Calculated properties

* TiSiC2 (space group P3m1), +4.5% uniaxial strain along [1-100]: r²SCAN volume per atom 12 Å³/atom
* SrAl2B2O7 (space group R32): r²SCAN volume per atom 14 Å³/atom; vs observed: volume = 13.84 Å³/atom (diffraction)
* KYSn₂O₆ (space group Amm2): PBEsol volume per atom 13 Å³/atom
* InVS₂Se₂ (space group Cm), uniaxially strained by +0.75% along [001]: PBE+D3(BJ) volume per atom 22 Å³/atom
* Cr₃Re₂B (space group P4₁32): PBE volume per atom 12 Å³/atom
* AuGaS2 (space group R-3m): PET-OMat-S (machine-learned potential) volume per atom 21 Å³/atom
* Zr₄C₃N (space group R3̄m): PBE+rVV10L volume per atom 13 Å³/atom
* ScAlO₃ (space group R3), R3-ordered, unlike-pair fraction 71%: rigid-ion Morse (force field) volume per atom 10 Å³/atom; vs observed: ScAlO3 (Pnma): volume = 9.30 Å³/atom (293 K, diffraction)
* ordered Sr₀.₅Ba₀.₅TiO₃ (space group Fm3̄m): SevenNet-l3i5 (machine-learned potential) volume per atom 13 Å³/atom
* Sr2HfRuO6 (space group P4/mmm): PBE volume per atom 13 Å³/atom
* ordered BeI₁.₂₅Br₀.₇₅ (space group P1), -0.5% (001) biaxial strain: PET-MAD-S 1.6+D3(BJ) (machine-learned potential) volume per atom 31 Å³/atom
* ordered Sc₀.₂₅Ga₀.₇₅N (space group P6̄m2): MACE-MPA-0 (machine-learned potential) volume per atom 12 Å³/atom
* GaSb (space group I4̄m2), P = 0.5 GPa: PBEsol volume per atom 23 Å³/atom
* MgZnO2 (space group Cm), -1% biaxial strain in the (100) plane: r²SCAN volume per atom 12 Å³/atom
* ScAg₂Mg (space group Fm3̄m): PET-MAD-S 1.6 (machine-learned potential) volume per atom 19 Å³/atom
* Mo2VN3 (space group P-3m1), at 1.5 GPa: PBEsol volume per atom 9 Å³/atom
* ScGaAl2N4 (space group P3m1): PBE volume per atom 12 Å³/atom
* CaZn2As2 (space group P-3m1): PET-MAD-S 1.6 (machine-learned potential) volume per atom 21 Å³/atom; vs observed: volume = 21.03 Å³/atom (diffraction)
* ordered Sn₀.₂Ge₀.₄Si₀.₄ (space group Cm), +1.5% (001) biaxial strain: r²SCAN volume per atom 24 Å³/atom
* alpha-cristobalite SiO2 (space group P43212): PBEsol volume per atom 15 Å³/atom; vs observed: volume = 14.36 Å³/atom (301 K, diffraction)
* TiMoSi₂ (space group Pmm2): PBEsol volume per atom 14 Å³/atom
* MnNbP₂ (space group P3̄m1), P = 3 GPa: AM05 volume per atom 14 Å³/atom
* Au₃Ag (space group Pmmn): PET-MAD-S 1.6 (machine-learned potential) volume per atom 18 Å³/atom
* In₆P₅As (space group Cm), uniaxially strained by +1% along [001]: GFN1-xTB (tight binding) volume per atom 27 Å³/atom
* Nb₂O₅ (space group Cmmm): SevenNet-0+D3(BJ) (machine-learned potential) volume per atom 14 Å³/atom; vs observed: Nb2O5 (C2/c): volume = 11.91 Å³/atom (diffraction)
* Ba₂ZrRuO₆ (space group Fm3̄m): SevenNet-0 (machine-learned potential) volume per atom 14 Å³/atom
* SnCSi2O8 (space group C2), at 6 GPa: PBE volume per atom 11 Å³/atom
* L10 MnPd (space group P4/mmm): PBE volume per atom 15 Å³/atom; vs observed: volume = 14.84 Å³/atom (diffraction)
* WVO₄ (space group I4̄m2), initial space group Imm2: PET-OMat-S (machine-learned potential) volume per atom 13 Å³/atom
* CsCl-type MnRh: PBE volume per atom 14 Å³/atom; vs observed: volume = 14.10 Å³/atom (diffraction)
* LaYAl2O6 (space group R32), +1.5% biaxial strain in the (10-10) plane: MACE-MPA-0 (machine-learned potential) volume per atom 11 Å³/atom
* NbWO₄ (space group Cmmm), uniaxially strained by -1.6% along [100]: PBEsol volume per atom 11 Å³/atom